Computed values

W-Pt compound WPt3 in I4/mmm, no. 139, (100) face, slab thickness = 3.9 Å; PBEsol; work function φ: 5.63 eV
MoSi2-type ZnTi2(001) surface, slab thickness = 5.4 Å; r2SCAN; work function φ: 4.03 eV
LaMnSi2 (lanthanum manganese silicide) in Cmcm, no. 63, (001) face, slab thickness = 4.0 Å; r2SCAN; work function φ: 3.39 eV
TiNbN2 in I41/amd, (001) surface, 4.3 Å film; r2SCAN; work function φ: 2.70 eV
trigonal Te in P3121, (0001) surface, 4.0 Å film; r2SCAN; work function φ: 4.31 eV [lab value: Te (A8, P3121): work function 4.76 eV (photoelectric)]
AuCu2Sn in Cmcm, (110) surface, 10.0 Å film; PBEsol; work function φ: 4.49 eV
rock-salt TiN in Fm-3m, (110) surface, 10.4 Å film; revPBE; work function φ: 2.64 eV [lab value: TiN (Fm-3m): work function 4.7 eV]
cadmium oxide (CdO), (001)-oriented film, ca. 12 Å thick; revPBE+D3(BJ) (remark: doubtful); work function φ: 4.77 eV
bcc gold(111) surface, slab thickness = 9.4 Å; PBEsol; work function φ: 5.08 eV [lab value: Au (Fm-3m): work function 5.3 eV (single crystal, (111) face)]
HfWO4 (hafnium tungsten oxide), (010)-oriented film, ~10 Å slab cut parallel to {110} of the tetragonal parent structure, with S occupying the outermost O sites; r2SCAN; work function φ: 4.34 eV
PtSe2, Sb substituting for Se in a sheet, 12.5% Sb; PBEsol (remark: doubtful); work function φ: 5.54 eV
Ca-Bi compound CaBi2, (001)-oriented film, about 9 Å thick, with strontium in place of the outermost calcium; vdW-DF-cx; work function φ: 3.28 eV
Cu in Fm-3m, (111) surface, 4.1 Å film; BLYP (remark: doubtful: the k-mesh, or the interpolation on it, may be too coarse); work function φ: 4.47 eV [lab value: work function 4.9 eV (fcc, (111) face, STM local work function spectroscopy)]
Al-Zn compound Al3Zn in Pm-3m, no. 221, (111) face, slab thickness = 13.9 Å; LDA; work function φ: 4.30 eV
Ti2PbBiO6 (titanium lead bismuth oxide) in R3, no. 146, isolated sheet, layer count 1; rVV10; work function φ: 2.38 eV
CaSrPBr, (110)-oriented film, thickness ≈ 9 Å, indices referred to the ordered cell, Mg substituted for the outermost Ca; PBEsol; work function φ: 3.82 eV
Ti-Mo compound TiMo6 in C2/m, no. 12, (110) face, slab thickness = 8.6 Å; PBE; work function φ: 4.25 eV
1T-tantalum disulfide in P-3m1, no. 164, isolated sheet, layer count 1; LDA; work function φ: 5.13 eV [lab value: TaS2 (P-3m1): work function 5.2 eV]
C54 titanium disilicide(010) surface, slab thickness = 10.2 Å; RPBE; work function φ: 4.51 eV [lab value: TiSi2 (Fddd): work function 4 eV]
Nb2SnPtS8 (niobium tin platinum sulfide), isolated sheet; RPBE; work function φ: 5.43 eV
LuOs2Si2 in I4/mmm, (100) surface, 6.2 Å film; PBEsol; work function φ: 4.59 eV
yttrium monochloride (YCl), S_Cl defect in a sheet, 5.56% S-doped; r2SCAN (remark: doubtful); work function φ: 4.32 eV
Rh-Co compound RhCo in R-3m, no. 166, (11-20) face, slab thickness = 9.1 Å; PBEsol; work function φ: 4.58 eV
niobium nitride (NbN), (11-20)-oriented film, ca. 9 Å thick; PBEsol; work function φ: 4.14 eV
V2Nb2CN3(010) surface in Cm, no. 8, slab thickness = 7.6 Å; PBE; work function φ: 3.68 eV
fluorite-type CoSi2 in Fm-3m, (111) surface, 9.2 Å film; optB86b-vdW; work function φ: 5.31 eV [lab value: CoSi2 (Fm-3m): work function 4.55 eV (polycrystal)]
Ta2NbGe6 in C222, (001) surface, 20.4 Å film; r2SCAN; work function φ: 4.45 eV
ordered Hf0.5Zr0.5Ge(100) surface in Pmmn, no. 59, slab thickness = 4.0 Å; PBE; work function φ: 3.56 eV
NiZnSb (nickel zinc antimonide) in F-43m, no. 216, (110) face, slab thickness = 6.2 Å; PBE; work function φ: 4.35 eV
V-Pt compound VPt3 in Pm-3m, no. 221, (111) face, slab thickness = 4.5 Å; r2SCAN (remark: doubtful); work function φ: 5.40 eV
Ta-W-Mo compound TaWMo in Amm2, no. 38, (010) face, slab thickness = 6.8 Å; PBEsol; work function φ: 4.86 eV
NiPS4 in C2/m, sheet, 2 layers; r2SCAN+rVV10; work function φ: 5.87 eV